First-principles data

L12 Ag3Mg / r2SCAN / electronic density of states near the Fermi level (within about 0.2 eV) 0.276 states/eV per atom
NaH3N3C3O3Cl (R3m, No. 160), under biaxial strain of -0.75% in the (0001) plane / HISS / theoretical smallest valence-to-conduction band gap at the same k-point 7.206 eV
α-GeTe (R3m, No. 160), +2.25% shear deformation between [0001] and [1-100] / HISS+SOC (remark: doubtful: the differences between the cells may be largely numerical noise or rounding; without LO-TO splitting) / maximum zone-center phonon frequency (no LO-TO splitting) 172 cm⁻¹; vs experiment: unstrained GeTe (rhombohedral, R3m): highest zone-centre phonon = 123 cm⁻¹ (A1 mode, Raman)
HgZn2CdSSe3 (Cm, No. 8), under biaxial strain of +1.5% in the (001) plane / PET-OMat-S (machine-learned potential) / average volume per atom 26.2 A^3/atom
Sc6Sn2C (Fm-3m), on the lattice of Sc6Sn2O / HSE06 / theoretical electronic band gap 0.00 eV
CoO (Cmc2_1, No. 36) / PBEsol / electronic density of states near the Fermi level (within about 0.4 eV) 0.838 states/eV per atom / largest on-site spin moment 1.880 μB; vs experiment: CoO (NaCl type): ordered moment = 3.8 μB (for Co, low temperature, type 2 structure, moment 11.5 deg from [001], neutron diffraction)
BaZnO2 (R-3m, No. 166), at a pressure of 2 GPa / LDA / theoretical smallest valence-to-conduction band gap at the same k-point 3.130 eV
Hf2CSn (R-3m) / HSE06 / E_form -0.79 eV atom⁻¹
CaRu2Zn2B (P4/mmm, No. 123) / PBEsol / electronic density of states near the Fermi level (within about 0.2 eV) 0.669 states/eV per atom / VRH shear modulus G 56.68 GPa / isotropic Young's modulus in the Voigt–Reuss–Hill (VRH) scheme 147.9 GPa / elastic constant C11 305.6 GPa / elastic constant C12 48.04 GPa / elastic constant C13 69.79 GPa
Pd2Si3 (P6_3/mmc, No. 194), same cell size and shape as Ni2Si3 / r²SCAN+rVV10 / theoretical electronic band gap 0.00 eV
CrB-type ScSi (Cmcm) / r2SCAN / lowest Γ-point phonon frequency excluding acoustic modes (imaginary reported as negative) 191.9 cm⁻¹
LiSO3F (C2/m, No. 12), under biaxial strain of +0.75% in the (001) plane / r²SCAN+D3(BJ) / lowest Γ-point phonon frequency excluding acoustic modes (imaginary reported as negative) 17.92 cm⁻¹
Au5Ag (P-62m, No. 189), +1.5% shear deformation between [0001] and [11-20] / PBEsol (remark: without LO-TO splitting) / maximum zone-center phonon frequency (no LO-TO splitting) 155 cm⁻¹
Mg2PbSiPAs3 (P1, No. 1) / HSE06 / theoretical electronic band gap 1.27 eV
La2GaNiB2N2 (P-4m2, No. 115) / PBEsol / electronic density of states near the Fermi level (within about 0.2 eV) 0.332 states/eV per atom / VRH shear modulus G 82.30 GPa / isotropic Young's modulus in the Voigt–Reuss–Hill (VRH) scheme 209.5 GPa / elastic constant C11 239.1 GPa / elastic constant C12 128.5 GPa / elastic constant C13 89.48 GPa
Sc2TiCu3 (Cmmm) / MACE-MPA-0 (machine-learned potential) / bulk modulus B_0 91 GPa
Ta2Mo (P-3m1) / PBEsol / bulk resistivity at room temperature 12.9 μΩ·cm
Bi3SbS4Br4 (P1) / rVV10 / m_h* (harmonic average over directions) 0.850 m_0 / VRH shear modulus G 11.56 GPa / isotropic Young's modulus in the Voigt–Reuss–Hill (VRH) scheme 30.14 GPa / maximum zone-centre vibrational frequency of the computational cell 291.1 cm⁻¹ / alloy formation enthalpy from the C2/m parent compounds SbSBr and BiSBr -3.641 meV/atom / polycrystalline Poisson's ratio ν (Hill average) 0.304
TaIrSn (F-43m, No. 216) / LDA / theoretical smallest valence-to-conduction band gap at the same k-point 1.483 eV; vs experiment: smallest direct gap = 2.4 eV (powder, diffuse reflectance)
Ti2GaO (R3m, No. 160) / HSE06 / E_form -1.51 eV atom⁻¹
KLiTe (P-6m2) / TASK / electron band mass 0.70 m_0
InAlP2 (P3m1, No. 156) / DD-RSH-CAM / theoretical smallest valence-to-conduction band gap at the same k-point 2.373 eV; vs experiment: Al0.5In0.5P (alloy, F-43m): smallest direct gap = 2.61 eV (film, 6e+17 carriers per cm³, p-type cladding layer in laser structure, photoreflectance)
MgRhZnGa (F-43m, No. 216) / HSE06 / average volume per atom 14.7 A^3/atom
ZnHg7SSe7 (P3m1) / r2SCAN / average volume per atom 28.2 A^3/atom
B2 MnZn / v2-sregTM / electronic density of states near the Fermi level (within about 0.2 eV) 0.762 states/eV per atom / mean Fermi velocity ⟨v_F⟩ 3.772 10⁵ m/s / spin polarization near the Fermi level -47.24 % / largest on-site spin moment 3.469 μB; vs experiment: Mn0.50Zn0.50 (alloy, β1, CsCl type, Pm-3m): ordered moment = 3.4 μB (for Mn, canted, total Mn moment, neutron diffraction)
hcp Al (P63/mmc), +3.6% shear strain between [1-100] and [0001] / r2SCAN (remark: doubtful) / strain-induced change in total energy 2.636 meV/atom
MgZn7O8 (P3m1, No. 156) / r2SCAN / a 6.478 angstrom / c-axis lattice parameter 5.200 angstrom / calculated density 5.361 g/cc / mean NN distance 1.968 angstrom / shortest O–X distance (X in the first shell) 1.961 angstrom / distance from O to its farthest first-shell neighbor 1.984 angstrom
BaZrV2O8 (P-3m1) / PBEsol (remark: doubtful: two programs disagree under PBEsol) / Δn (n_e − n_o) -0.095
Ta2CoRu5 (I4/mmm, No. 139), at a pressure of 3 GPa / r2SCAN (remark: without LO-TO splitting) / maximum zone-center phonon frequency (no LO-TO splitting) 259 cm⁻¹
Li3Ga (Fm-3m), on the lattice of Li3Au / rMS-RPBEl / electronic density of states near the Fermi level (within about 0.2 eV) 0.385 states/eV per atom / mean Fermi velocity ⟨v_F⟩ 8.354 10⁵ m/s
AlGa3P3Sb (P3m1, No. 156) / r2SCAN / lowest Γ-point phonon frequency excluding acoustic modes (imaginary reported as negative) 46.39 cm⁻¹ / κ_l,avg (300 K) 24.96 W/(m K) / lattice thermal conductivity perpendicular to the c axis at 300 K 30.61 W/(m K) / lattice thermal conductivity (κ_xx + κ_yy + κ_zz)/3 at 300 K with one isotope per element 25.58 W/(m K)
Hf2TeSe (Imma, No. 74) / BEEF-vdW / average volume per atom 24.9 A^3/atom